Formula	Space group	System	Method	Remark	Result	expt.
TiSn2S3Se3	P3m1, trigonal	-	vdW-DF	-	volume per atom 26 Å³ per atom	-
Al2NP	R3m, rhombohedral	-1.2% biaxial strain in the (0001) plane	DFT (PBEsol)	-	lattice strain perpendicular to the (0001) planes 0.612 %	-
tetragonal SrHfO3	I4/mcm	-0.8% biaxial strain in the (001) plane	DFT (PBE)	doubtful	harmonic mean of the directional hole effective masses 2.304 mₑ	-
ordered Zr0.75Ti0.25O2	I-42m, tetragonal	+1.5% biaxial strain in the (001) plane	r²SCANh	-	theoretical Eg 4.6 eV	-
tellurium	C2/m, monoclinic	-	PET-MAD-S 1.6 (machine-learned potential)	doubtful: it relaxed to a cell whose proportions differ from the given one's by over 8%	volume per atom 32 Å³ per atom	Te (P3121): volume = 33.94 Å³/atom (diffraction)
Cd2Zn3SeTe4	R3m, rhombohedral	-1.6% uniaxial strain along [1-100]	Stillinger-Weber (force field)	-	E_strain 1.479 meV atom⁻¹; uniaxial tensile stress (negative in compression) -0.973 GPa	-
CuTe2Br	P21/c, monoclinic	on the lattice of CuTe2I	HSEsol	-	theoretical Eg 1.4 eV	unstrained CuTe2Br (P21/c): optical gap = 1.2 eV (single crystal, 298 K, spectral reflectance)
CoPdSi2	P21, monoclinic	-	DFT (PBE)	-	DOS near EF (about ±0.2 eV) 0.426 states/eV per atom	-
HfTaNbC3	P3m1, trigonal	-2% uniaxial strain along [0001]	DFT (PBE)	-	unit-cell parameter a 3.223 Å; c-axis length 7.691 Å; density 11.72 g/cc; average nearest-neighbor distance ⟨dNN⟩ 2.247 Å; smallest first-neighbour distance of carbon 2.224 Å; largest C–ligand distance in the first coordination shell 2.300 Å	-
Pt2Mo-type VNi2	Immm	-1.5% biaxial strain in the (100) plane	DFT (PBEsol)	doubtful: the average over energy may be far from the value at the Fermi level itself, and can even change the other way	DOS near EF (about ±0.2 eV) 0.874 states/eV per atom	-
TiReSe4	P-6m2	-	PBE+D3(BJ)	-	volume per atom 20 Å³ per atom	-
Mg2CdZnS4	P4mm, tetragonal	-	DFT (PBEsol)	-	harmonic mean of the directional hole effective masses 0.421 mₑ	-
MgPdF4	Cmmm, orthorhombic	+2% biaxial strain in the (010) plane, other dimensions held	PW91	-	DOS near EF (about ±0.2 eV) 0.842 states/eV per atom; E_strain 7.754 meV atom⁻¹; mean in-plane stress σ∥ (positive = tensile) 4.287 GPa	-
Zn5HgTe6	P3m1	-	DFT (PBE)	-	harmonic mean of the directional hole effective masses 0.172 mₑ	-
Ta2Mo	P-3m1, trigonal	-	DFT (PBEsol)	-	density 15.08 g/cc; average nearest-neighbor distance ⟨dNN⟩ 2.756 Å; unit-cell parameter a 4.520 Å; c-axis length 2.848 Å; mean Ta-site bond distance (CN = 8) 2.804 Å	-
Ti3SnS8	-	ultrathin sheet	DFT (r2SCAN)	-	ΔHf -1.2 eV per atom	-
Ti2CN	P4/mmm, tetragonal	-	DFT (PBEsol)	-	DOS near EF (about ±0.2 eV) 0.309 states/eV per atom; average Fermi velocity 6.064 10⁵ m/s	-
Sc2SeTe2	-	ultrathin sheet	hybrid DFT (HSE06)	doubtful	E_vac − E_CBM 4.4 eV	-
Bi2RuFeO6	C2/m, monoclinic	at 3 GPa	HSE03	-	net magnetic moment μ 0.6 μB/atom	-
RuFe	Cm, monoclinic	-	MACE-MPA-0 (machine-learned potential)	-	lowest zone-center optical phonon frequency (negative if imaginary) 91.24 cm-1	-
thallium bismuth sulfide	R-3m, rhombohedral	on the lattice of TlInS2	DFT (PBE)	-	DOS near EF (about ±0.2 eV) 0.044 states/eV per atom	-
hexagonal GST	P-3m1, trigonal	-1% uniaxial strain along [11-20]	HSE06@PBE	-	theoretical Eg 0.4 eV	unstrained Ge2Sb2Te5 (hexagonal, P-3m1): optical gap = 0.5 eV
HfZr2NbO8	Amm2, orthorhombic	-	DFT (r2SCAN)	-	ΔHf -3.4 eV per atom	-
CoPd3Ge2Si2	Pm, monoclinic	at 3 GPa	DFT (PBEsol)	-	DOS near EF (about ±0.2 eV) 0.288 states/eV per atom	-
Pb2CoZnSe4	P4/mmm, tetragonal	-	DFT (PBEsol)	doubtful	highest spin moment of any atom 1.273 μ_B	-
GeSi2O6	C222, orthorhombic	-	rev-vdW-DF2	-	theoretical Eg 4.4 eV	-
monoclinic Nb6C5	C2/m	-1.2% biaxial strain in the (001) plane	DFT (PBEsol)	-	unit-cell parameter a 5.376 Å; unit cell dimension b 9.290 Å; c-axis length 5.464 Å; density 7.963 g/cc; average nearest-neighbor distance ⟨dNN⟩ 2.128 Å; smallest first-neighbour distance of carbon 2.103 Å	Nb6C5 (C2/m): a = 5.447, b = 9.435, c = 5.447 Å (diffraction, on the paper's own axes)
PbMnI4	R-3m, rhombohedral	+1% biaxial strain in the (0001) plane, other dimensions held	PBE+D3(BJ)	-	average nearest-neighbor distance ⟨dNN⟩ 3.075 Å; smallest first-neighbour distance of lead 3.211 Å; largest Pb–ligand distance in the first coordination shell 3.211 Å	-
AgBiO2	R-3m	+1.5% biaxial strain in the (0001) plane	DFT (r2SCAN)	-	lowest zone-center optical phonon frequency (negative if imaginary) -32.85 cm-1; average high-frequency dielectric constant 5.936; polarization-averaged long-wavelength refractive index 2.437; birefringence (ne − no) -0.278	-
Mg2Cd3SeTe4	Cm, monoclinic	+3% uniaxial strain along [010], other dimensions held	DFT (PBE)	-	harmonic mean of the directional hole effective masses 0.265 mₑ; E_strain 5.074 meV atom⁻¹; uniaxial tensile stress (negative in compression) 1.690 GPa	-
ordered ZnS0.75Te0.25	Cm, monoclinic	-3% biaxial strain in the (001) plane	HSE06@PBE	-	theoretical direct band gap 1.632 eV	-
zirconium oxysulfide	P213, cubic	+0.75% biaxial strain in the (001) plane	DFT (PBEsol)	-	electron effective mass m* 0.93 mₑ	-